In the lab, BiCuSeO (P4/nmm) shows a band gap of 0.82 eV (powder, infrared diffuse reflectance). HSEsol gives BiCuSeO (P4/nmm) a calculated Eg of 1.0 eV.
As measured, Mg0.5Zn0.5O (alloy) has a band gap of 4.5 eV (film, metastable solid solution). LDA predicts that a (11-20)-oriented MgO2Zn surface (P3m1) (9.8 Å film) has a calculated Eg of 2.0 eV.
Experiment gives O3SrTi (I4/mcm) a band gap of 3.26 eV (perovskite, single crystal, 3 K, optical absorption). PBE+U predicts that tetragonal O3SrTi (I4/mcm) has a calculated Eg of 2.5 eV.
WC gives a freestanding sheet of Br3V a calculated Eg of 0.0 eV.